First-principles data

| crystal | symmetry | case | method | remark | result | lab value |
|---|---|---|---|---|---|---|
| CaNa2S2 | P-3m1 | - | PET-OMat-S+D3(BJ) (machine-learned potential) | - | polycrystalline shear modulus in the Voigt-Reuss-Hill approximation 25.37 GPa; isotropic Young's modulus in the Voigt–Reuss–Hill (VRH) scheme 63.57 GPa; C11 76.27 GPa; C12 28.53 GPa; C13 28.10 GPa; C33 64.76 GPa | - |
| n = 3 Ruddlesden–Popper Sr4Ti3O10 | - | (001) biaxial strain, ε∥ = +1%, ε⊥ = 0 | DFT-PBEsol | - | elastic strain energy 2.937 meV atom⁻¹; ⟨σ∥⟩ (tension positive) 3.679 GPa | - |
| WMo2S4Te2 | Cm | - | optB88-vdW | - | calculated band-gap energy 0.7 eV | - |
| magnesium beryllium tin arsenide (MgBeSn2As4) | I-4 | - | PET-OMAD-S (machine-learned potential) | - | K0 55 GPa | - |
| Si7C | Amm2 | (010) biaxial strain, ε∥ = -3%, ε⊥ = 0 | DFT-r2SCAN | - | calculated band-gap energy 0.0 eV | - |
| β-Si3N4 | - | +2.25% shear deformation between [0001] and [11-20] | N12-SX | - | calculated direct band gap 6.311 eV; elastic strain energy 1.811 meV atom⁻¹; τ 2.510 GPa | unstrained Si3N4 (c (cubic), Fd-3m): band gap 4.8 eV |
| CdZn2HgSeTe3 | Cm | -1% biaxial strain parallel to (001) | PET-OMAD-S+D3(BJ) (machine-learned potential) | without LO-TO splitting | highest phonon wavenumber at q = 0 (without LO–TO splitting) 208 1/cm | - |
| rhodium copper germanide (Rh2CuGe) | P4/mmm | - | DFT-PBEsol | - | E_f -0.3 eV per atom | - |
| Al3As2N | Cmc2_1 | - | DFT-r2SCAN | - | vL (polycrystal) 6.950 km s⁻¹; isotropic aggregate VS 3.933 km s⁻¹; ΘD (elastic) 500.8 K | - |
| gadolinium vanadium oxide (GdVO4) | P4/nbm | -3% strain along the [110] axis, no transverse cell relaxation | HISS | - | largest single-site spin moment (m_max) 6.945 Bohr magnetons; elastic strain energy 7.853 meV atom⁻¹; tension-positive uniaxial stress -7.211 GPa | - |
| Mg2Er | I41/amd | - | DFT-r2SCAN | - | average volume per atom 26 A^3/atom | Mg2Er (P63/mmc): volume 25.20 Å³/atom (diffraction) |
| Al2Ga2As3Sb | Amm2 | - | WC | - | average volume per atom 24 A^3/atom | - |
| InAlPAs | Pmm2 | in the InGaPAs lattice | DFT-HSE06 | - | calculated direct band gap 1.860 eV | - |
| Zr-Sn compound Zr2Sn | I4/mmm | - | DFT-HSE06 | doubtful: it includes the strain energy of another functional's geometry | E_f -0.5 eV per atom | - |
| Ni-Au-In compound NiAuIn | Imma | - | DFT-HSE06 | - | average volume per atom 18 A^3/atom | - |
| D019 MoRh3 | - | - | DFT-PBEsol | - | DOS within ~0.2 eV of EF 0.792 states/eV per atom | - |
| Sr-Ni-Mn-Zn compound SrNiMnZn | R3m | - | DFT-PBEsol | without LO-TO splitting | highest phonon wavenumber at q = 0 (without LO–TO splitting) 267 1/cm | - |
| Sr-Mn-Sn compound SrMnSn | P4/nmm | - | DFT-r2SCAN | not the ground state | DOS within ~0.4 eV of EF 0.502 states/eV per atom; spin polarization near the Fermi level -49.09 %; largest single-site spin moment (m_max) 4.472 Bohr magnetons | - |
| francium lutetium silver bromide (Fr2LuAgBr6) | Fm-3m | uniaxial strain ε = +1.5% along [110] | B1WC | - | calculated direct band gap 4.387 eV | - |
| strontium hafnium sulfide (Sr2HfS4) | Pbam | - | GW (G0W0 from HSE06) | - | calculated band-gap energy 2.9 eV | - |
| epsilon-Au3In | - | at p = 3 GPa | DFT-PBEsol | - | DOS within ~0.2 eV of EF 0.298 states/eV per atom | - |
| cesium potassium lithium oxide (Cs3KLi4O4) | P1 | - | evGW@r2SCAN | - | calculated band-gap energy 3.8 eV | - |
| lanthanum gold zinc phosphide (LaAuZnP2) | P3m1 | - | DFT-HSE06 | - | E_f -0.9 eV per atom | - |
| Ta-W-Ti-Ru compound Ta4W4TiRu | P-1 | - | DFT-PBEsol | - | vL (polycrystal) 4.808 km s⁻¹; isotropic aggregate VS 2.432 km s⁻¹; ΘD (elastic) 321.3 K | - |